First-principles data

formula & space group & system & method & K_0 [GPa] & experiment \\
\hline
CdZnS2 & P-4m2 & +2.4% biaxial strain in the (001) plane & DFT (PBEsol) & 65 & - \\
A15 PbNb₃ & Pm3̄n & - & DFT (PBEsol) & 170 & - \\
HfNbGe2 & P4/mmm & - & DFT (PBEsol) & 138 & - \\
cubic CaF₂ & - & - & DFT (PBEsol) & 87 & bulk modulus = 86 GPa (from measured single-crystal elastic constants) \\
trigonal Al₂InN₃ & P3m1 & +1.5% (0001) biaxial strain & DFT (PBEsol) & 158 & - \\
cubic SnAgSc & F4̄3m & - & PET-OMAD-S (machine-learned potential) & 80 & - \\
rock-salt LaSe & Fm-3m & - & DFT (r2SCAN) & 73 & bulk modulus = 74 GPa (powder, synchrotron X-ray diffraction in a diamond anvil cell) \\
Ge & - & at 2 GPa & DFT (PBEsol) & 77 & Ge (diamond, Fd-3m) at ambient pressure: bulk modulus = 77.2 GPa (298 K) \\
B2 CaCd & Pm-3m & - & DFT (LDA) & 42 & - \\
LiGaSe2 & I-42d & - & PET-OMAD-S (machine-learned potential) & 37 & - \\
cubic BAs & - & +2.4% (110) biaxial strain & DFT (PBEsol) & 118 & unstrained BAs (zinc blende, F-43m): bulk modulus = 148 GPa \\
hexagonal TaVC₂ & P6̄m2 & - & MACE-MPA-0 (machine-learned potential) & 207 & - \\
trigonal TaNb₂C₃ & P3̄m1 & - & DFT (PBEsol) & 328 & - \\
SrAlGeH & P3m1 & - & DFT (PBEsol) & 53 & - \\
tetragonal Ga₃As₂Sb & I4̄m2 & - & PET-OMAD-S (machine-learned potential) & 57 & - \\
cubic IrCu₃ & Pm3̄m & - & DFT (PBEsol) & 217 & - \\
cubic Zn₄TeSe₃ & P4̄3m & - & DFT (PBEsol) & 61 & - \\
AlB2-type NbB2 & P6/mmm & - & DFT (PBEsol) & 303 & - \\
cubic RhAg₃Sc₄ & Im3̄m & - & PET-OMAD-S (machine-learned potential) & 99 & - \\
half-Heusler NbCoSb & F-43m & - & PET-OMAD-S (machine-learned potential) & 154 & - \\
rocksalt NbC & - & at 7.5 GPa & DFT (PBE) & 333 & NbC (Fm-3m): bulk modulus = 307 GPa (initial value from lattice parameter compression, shock-based marker pressure scale, high-pressure X-ray diffraction) \\
cubic HgBa & Pm3̄m & - & DFT (PBEsol) & 29 & - \\
tetragonal PtRhRu₂ & I4/mmm & - & DFT (PBEsol) & 321 & - \\
trigonal AlScYN₃ & P3m1 & - & PET-OMAD-S (machine-learned potential) & 196 & - \\